Simulation summary

Pd3Se2 in Cmcm | r²SCAN | a 3.594 angstrom | b-axis lattice constant 12.27 angstrom | cell length c 7.815 angstrom
monoclinic CoSe2 (cobalt diselenide) in C2/m, #12, (100) facet, 8.8 Å film | MACE-MPA-0 (machine-learned potential) | specific surface energy 0.35 J/m²
rhombohedral zirconium aluminum nitride Zr2AlN (11-20) in R-3m, #166, 6.4 Å film | r2SCAN+rVV10 | specific surface energy 2.10 J/m²
La2Ti2SiO9 in C2/m, V substituting for Ti (site 1 of 2), 1 in 4 | r²SCAN | largest local magnetic moment (spin contribution) 0.910 μB
monoclinic ordered Mg0.25Cd0.75Te (010) in Cm, #8, 9.2 Å film | HSE06 | CBM depth below vacuum 3.40 eV
monoclinic Cu5Co3Ni6 intermetallic in Cm, #8 | PBEsol | mean atomic volume 10.7 Å³/atom
trigonal Ni2Ga2Al intermetallic in P-3m1, #164, (11-20) facet, 6.0 Å film | HISS+SOC | calculated E_gap 0.00 eV
orthorhombic Mg6ZnGa intermetallic in Fmmm, #69, substitutional Au impurity at the Mg site (next to 2 Ga, 8 Mg and 2 Zn), 1 in 24 | PBEsol (remark: doubtful: it relaxed to a cell whose proportions differ from the given one's by over 8%) | substitution energy E_sub -0.91 eV
CeHg3 in P63/mmc | PBEsol+SOC | electronic DOS in a window of about ±0.2 eV centered on the Fermi energy 2.640 states/eV per atom | largest local magnetic moment (spin contribution) 0.662 μB | largest magnitude of the atomic orbital moment μ_L 0.718 μB
monoclinic ordered Sn0.5Ge0.5Sb2Te4 in Pm, #6, neutral vacancy on the Te sublattice (site 2 of 8), 28-atom cell, from the pure elements | LDA (remark: doubtful: it includes the strain energy of another functional's geometry) | formation enthalpy 1.59 eV
tetragonal V7Pt intermetallic in I4/mmm, #139, (100) facet, 4.2 Å film | TASK | E_vac − E_F 4.29 eV
rhombohedral PtPdNi2 intermetallic in R3m, #160 | PBEsol | electronic DOS in a window of about ±0.2 eV centered on the Fermi energy 1.602 states/eV per atom | Fermi-surface average of v_F 2.427 10⁵ m/s | spin polarisation near the Fermi level -73.84 % | G_VRH 87.79 GPa | aggregate Young's modulus Y (VRH) 233.6 GPa | elastic stiffness c11 368.0 GPa
Nb4Co5Sb5 in I-4 | PBEsol | a 9.218 angstrom | cell length c 5.883 angstrom
monoclinic In2Al5As4Sb3 in Cm, #8, neutral vacancy on the As sublattice (site 4 of 4), 42-atom cell, from the pure elements | rMS-RPBEl (remark: doubtful: it includes the strain energy of another functional's geometry) | formation enthalpy 3.68 eV
MgCdZnS3 in Imm2, (100) surface, 7.9 Å film | LDA+U (remark: doubtful: it includes the strain energy of another functional's geometry) | specific surface energy 0.60 J/m²
Se in Pm-3m, (111) surface, 9.7 Å film | PBEsol | specific surface energy 0.33 J/m² [measured: Se (P3121): mean surface energy = 0.291 J/m² (sessile drop)]
rhombohedral strontium magnesium nitride Sr3MgN in R-3m, #166, substitutional P impurity at the N site, 1 in 7 | r²SCAN | electronic DOS in a window of about ±0.4 eV centered on the Fermi energy 0.742 states/eV per atom
monoclinic FeCoPt6Ni6 intermetallic in Cm, #8 | PBEsol | calculated E_gap 0.00 eV
CaScHf2N4 in Imma, (110) surface, 11.4 Å film | PBEsol | specific surface energy 1.29 J/m²
cinnabar cadmium(II) telluride | HSE06 | calculated maximum bandgap in the neighbourhood of the Fermi energy 0.916 eV | calculated energy gap between occupied and unoccupied states 0.916 eV [measured: CdTe (F-43m): band gap = 1.44 eV]
hexagonal barium copper antimonide BaCuSb (11-20) in P6_3/mmc, #194, 6.8 Å film | HSE06 | calculated smallest direct gap 1.044 eV
triclinic cesium mercury iodide Cs2Hg3I8 in P1, #1, substitutional Sr impurity at the Cs site, 1 in 4 | PBEsol (remark: doubtful) | substitution energy E_sub -0.41 eV
tetragonal Cs2HfCl5I in I4mm, #107 | PET-OMat-S+D3(BJ) (machine-learned potential) | K_0 12 GPa
trigonal CoPdNi4 intermetallic in P3m1, #156, (11-20) facet, 5.1 Å film | AM05 | magnetic moment 0.82 μB per atom